We ran r2SCAN on ScZr₃ (No. 187) and found that its formation enthalpy is -0.01 eV atom⁻¹.
We ran LDA on Ag₂BaSeSiTe₃ (No. 8) (remark: doubtful: it includes the strain energy of another functional's geometry) and found that its formation enthalpy is -0.53 eV atom⁻¹.
When Co₂InZn (No. 123) is calculated with LDA, the formation enthalpy is 0.02 eV atom⁻¹.
When Ba4N2HI (R-3m) is calculated with PBEsol, the formation enthalpy is -0.89 eV atom⁻¹.
When IrRuSc₃Tl (No. 139) is calculated with r2SCAN, the formation enthalpy is -0.77 eV atom⁻¹.
We ran r2SCAN+D4 on Bi₂NaRbZn₂ (No. 164) (remark: doubtful: it includes the strain energy of another functional's geometry) and found that its formation enthalpy is -0.30 eV atom⁻¹.
We ran BEEF-vdW on Ni₃Si₂Zr (No. 191) and found that its formation enthalpy is -0.63 eV atom⁻¹.
We ran r2SCAN+rVV10 on BaGeZn (No. 194) (remark: doubtful: it includes the strain energy of another functional's geometry) and found that its formation enthalpy is -0.60 eV atom⁻¹.
When Hg₃I₃N (No. 6) is calculated with PET-OMat-S (machine-learned potential), the formation enthalpy is 0.07 eV atom⁻¹.
When In₈N₅P₃ (No. 156) is calculated with r2SCAN, the formation enthalpy is -0.05 eV atom⁻¹.
We ran PET-OMat-S (machine-learned potential) on ordered In₀.₈Ga₀.₂Sb (No. 82) and found that its formation enthalpy is -0.11 eV atom⁻¹.
Experimentally, ClRb (Fm-3m) has a formation enthalpy of -435.4 kJ/mol, or -2.256 eV/atom (298 K). We ran RPA@r2SCAN on ClRb (No. 160) and found that its formation enthalpy is -2.22 eV atom⁻¹.
When Ga2Al2P3N (R3m) is calculated with PET-OMat-S (machine-learned potential), the formation enthalpy is -0.44 eV atom⁻¹.
When Ga2Al3 (R-3m) is calculated with r2SCAN+SOC, the formation enthalpy is 0.07 eV atom⁻¹.
When As₂Cu₂Ti (No. 164) is calculated with MACE-MPA-0 (machine-learned potential), the formation enthalpy is -0.31 eV atom⁻¹.
When As₂Ba₃Sb₂SrZn₂ (No. 6) is calculated with r2SCAN+SOC, the formation enthalpy is -1.08 eV atom⁻¹.
When Ba₂CsO₅Ta (No. 71) is calculated with r2SCAN, the formation enthalpy is -2.92 eV atom⁻¹.
We ran r2SCAN+rVV10 on Mo₂RhS₂Se₄ (No. 156) and found that its formation enthalpy is -0.55 eV atom⁻¹.
As measured, Zr2Co (I4/mcm) has a formation enthalpy of -79.3 kJ/mol (by direct synthesis calorimetry). When Zr2Co (I4/mmm) is calculated with HSE06, the formation enthalpy is -0.33 eV atom⁻¹.
We ran PET-OMAD-S+D3(BJ) (machine-learned potential) on BrI₂Sc (No. 12) and found that its formation enthalpy is -1.69 eV atom⁻¹.
When Si₈Ta₃Ti (No. 21) is calculated with PBEsol, the formation enthalpy is -0.59 eV atom⁻¹.
When Hf₂N₂Se (No. 164) is calculated with r2SCAN (remark: doubtful), the formation enthalpy is -1.88 eV atom⁻¹.
When TaNbP2O10 (Amm2) is calculated with r2SCAN, the formation enthalpy is -2.46 eV atom⁻¹.
When N₄Nb₄OS₃ (No. 1) is calculated with r2SCAN, the formation enthalpy is -1.12 eV atom⁻¹.
When Mg2La2Ag2Si3Ge (C2) is calculated with SevenNet-0 (machine-learned potential), the formation enthalpy is -0.55 eV atom⁻¹.
Measurements on AlRh (Pm-3m) find a formation enthalpy of -212.7 kJ/mol (powder, direct synthesis calorimetry). We ran RPA@r2SCAN on AlRh (No. 141) and found that its formation enthalpy is -0.72 eV atom⁻¹.
We ran HSE06 on Ba₂PbS₃ (No. 164) (remark: doubtful: it includes the strain energy of another functional's geometry) and found that its formation enthalpy is -1.72 eV atom⁻¹.
When A15 SnZr₃ is calculated with SevenNet-l3i5 (machine-learned potential), the formation enthalpy is -0.37 eV atom⁻¹.
When Al₂TaTi (No. 10) is calculated with PET-OMat-S (machine-learned potential), the formation enthalpy is -0.14 eV atom⁻¹.
When Ir₂Mg₂Y (No. 139) is calculated with PBEsol, the formation enthalpy is -0.34 eV atom⁻¹.
When AgSc₄Sn₄Zn₃ (No. 44) is calculated with N12, the formation enthalpy is -0.50 eV atom⁻¹.
We ran MS0 on B₃CLa₂ (No. 44) and found that its formation enthalpy is -0.19 eV atom⁻¹.